Calculated properties

In experiments on unstrained CrLaO3 (Pnma), the band gap is 3.21 eV (powder). Within DFT (PBEsol), rhombohedral perovskite CrLaO3 (-0.75% uniaxial strain along [0001]) is found to have a calculated minimum direct band gap of 1.364 eV.

Within GW (G₀W₀@PBE), rock-salt MgS (+1.5% biaxial strain in the (111) plane) is found to have a calculated minimum direct band gap of 4.936 eV.

Within HSE06 hybrid DFT, a 2D sheet of PtZrS4 is found to have a calculated minimum direct band gap of 2.075 eV.

Ta3SbN4O4 (#8) was studied in HSE06@PBE, where its calculated minimum direct band gap equals 3.708 eV.

Within r2SCAN+D3(BJ), Mg2Cl3Br (P3m1) is found to have a calculated minimum direct band gap of 5.491 eV.

Measurements on BN (hexagonal (layered), P63/mmc) find a smallest direct gap of 6.42 eV (film, 300 K, photocurrent excitation spectroscopy). Within HSE06@PBE, BN (#42) (-2% uniaxial strain along [010]) is found to have a calculated minimum direct band gap of 5.912 eV.

ordered Hf0.25Zr0.25Ti0.5S2 (#6) (-3.6% biaxial strain in the (001) plane) was studied in GW (G₀W₀@PBE) (remark: doubtful: the step to a band edge, which was taken from another method's bands, may not hold here), where its calculated minimum direct band gap equals 0.794 eV.

Measurements on Ga0.25Al0.75N (alloy, wurtzite, P63mc) find a band gap of 5.25 eV (film, 300 K, deep-UV photoluminescence). Within revPBE+D3(BJ), ordered Ga0.25Al0.75N (#156) (+3% biaxial strain in the (0001) plane) is found to have a calculated minimum direct band gap of 3.028 eV.

Within DFT (PBEsol), TiTlCsF6 (#156) (-2% uniaxial strain along [11-20]) is found to have a calculated minimum direct band gap of 4.142 eV.

Within DFT (PBE), Y3AlO6 (R3) is found to have a calculated minimum direct band gap of 4.772 eV.

Y2O2Se (#139) (at 6 GPa) was studied in DFT (PBE), where its calculated minimum direct band gap equals 2.588 eV.

In the lab, In0.5Al0.5P (zincblende random alloy, F-43m) shows a smallest direct gap of 2.6 eV (film, low-temperature optical absorption). CuPt-ordered In0.5Al0.5P (-2.4% biaxial strain in the (0001) plane) was studied in HSE06@PBE, where its calculated minimum direct band gap equals 2.368 eV.